Simulation summary

Ba$_3$P$_2$S$_8$ (R$\bar{3}$m) by r2SCAN -> lowest ω$_{opt}$(Γ) (< 0 if imaginary) -34.67 cm-1, average ε$_∞$ 4.995, polarization-averaged long-wavelength refractive index 2.235, refractive index difference n$_e$ − n$_o$ -0.071
Hf$_4$CN$_3$ (Pmmm) by PET-OMAD-S (machine-learned potential) -> atomic volume 11.6 Å3/atom
Ba$_2$MgSb$_2$ (Cmc2$_1$) by PET-MAD-S 1.6 (machine-learned potential) -> bulk modulus K 30 GPa
CsOsF$_6$ (R$\bar{3}$m) by rSCAN -> net magnetization 0.38 Bohr magnetons per atom
Cd2PtAg (P4/mmm) by r2SCAN -> calculated band gap 0.00 eV
Hf$_5$ZrAuSn (Pmm2) by r2SCAN -> atomic volume 20.9 Å3/atom
PbI$_2$ (Cmc2$_1$) by r²SCAN+rVV10 -> Γ-point frequency of the computational cell's topmost phonon branch 126.9 cm-1
Ga$_2$AlN$_2$As (P3m1), fixed Ga$_2$AlN$_2$P cell by MACE-MPA-0 (machine-learned potential) (remark: without LO-TO splitting) -> ω$_{max}$(Γ) 634 cm-1
Ba$_2$Ca$_2$SiGeS$_8$ (Pm) by MACE-MPA-0 (machine-learned potential) -> atomic volume 25.9 Å3/atom
WNi$_3$ (Pm$\bar{3}$n) by PBEsol -> bulk modulus K 270 GPa
NaCdP (F$\bar{4}$3m) by SOGGA -> calculated band gap 0.18 eV
LiPd$_2$In (Fm$\bar{3}$m) by r²SCAN+D3(BJ)-ATM -> average DOS within approximately ±0.2 eV of the Fermi level 0.398 states/eV per atom, mean Fermi velocity ⟨v$_F$⟩ 7.893 10⁵ m/s
Ti2AuAg3 (P4mm) by AM05 -> net magnetization 0.14 Bohr magnetons per atom
CuNi2AuN (P4/mmm) by HSE06 -> formation enthalpy 0.00 eV atom⁻¹
ScRhCu$_4$ (F$\bar{4}$3m) by SCAN -> average DOS within approximately ±0.2 eV of the Fermi level 0.639 states/eV per atom
Tl$_2$Al$_2$SeTe$_3$ (P3m1) by vdW-DF -> atomic volume 36.4 Å3/atom
VRu$_2$Zn (P4/mmm), uniaxial strain ε = -1% along [110] by HSE03 -> calculated band gap 0.00 eV
InGaZnO$_4$ (R3m), uniaxial strain ε = -2% along [0001] by HSE06 -> calculated minimum direct energy gap 3.093 eV; vs lab value: unstrained InGaZnO4 (R-3m): band gap 3.27 eV (powder, optical gap)
ScCuIn (F$\bar{4}$3m), fixed ScZnIn cell by PBEsol -> average DOS within approximately ±0.2 eV of the Fermi level 1.188 states/eV per atom, mean Fermi velocity ⟨v$_F$⟩ 2.693 10⁵ m/s, direction-averaged Drude plasma frequency 3.709 eV, ρ$_{0λ}$ averaged over transport directions 12.80 10⁻¹⁶ Ω m²
Zn$_4$S$_2$SeTe (Amm2) by SevenNet-0+D3(BJ) (machine-learned potential) (remark: without LO-TO splitting) -> ω$_{max}$(Γ) 260 cm-1
CoB (P6$_3$/mmc), fixed PtB cell by HISS (remark: without LO-TO splitting) -> ω$_{max}$(Γ) 838 cm-1
Hf$_3$NbC$_2$N$_2$ (Cmmm) by HSE06 -> average DOS within approximately ±0.2 eV of the Fermi level 0.245 states/eV per atom
L21 NbRu$_2$Ga by vdW-DF-cx -> calculated band gap 0.00 eV
Na2AcScSe4 (P2/m) by SevenNet-0 (machine-learned potential) -> formation enthalpy -1.63 eV atom⁻¹
Mo$_2$N (R$\bar{3}$m) by LDA -> formation enthalpy -0.55 eV atom⁻¹; vs lab value: Mo2N (phase not stated): formation enthalpy -19.5 kcal/mol (298.15 K, combustion calorimetry)
Pb$_4$SnS$_3$Se$_2$ (Imm2) by SCAN+rVV10 -> atomic volume 27.1 Å3/atom
Al2PSb (P3m1), +1% biaxial strain in the (0001) plane by PBEsol (remark: without LO-TO splitting) -> ω$_{max}$(Γ) 408 cm-1
Hf$_4$CuC$_2$S (P$\bar{6}$m2) by PBEsol -> lowest ω$_{opt}$(Γ) (< 0 if imaginary) 46.20 cm-1
Rh$_2$CuAl (P4mm) by r2SCAN -> ρ 9.407 g cm⁻³, mean nearest-neighbour distance 2.512 Å, cell length a 2.920 Å, cell parameter along the c axis 6.134 Å, average distance from the Rh site to its 13 nearest neighbors 2.742 Å
HfSn2Te6 (P-3m1), -1% biaxial strain in the (0001) plane by rVV10 (remark: without LO-TO splitting) -> ω$_{max}$(Γ) 163 cm-1
CaSnSeO$_6$ (P312) by HSE06 -> calculated band gap 4.24 eV
Mg$_5$Ti$_3$ (I4/mmm) by PET-OMAD-S (machine-learned potential) -> lowest ω$_{opt}$(Γ) (< 0 if imaginary) 136.0 cm-1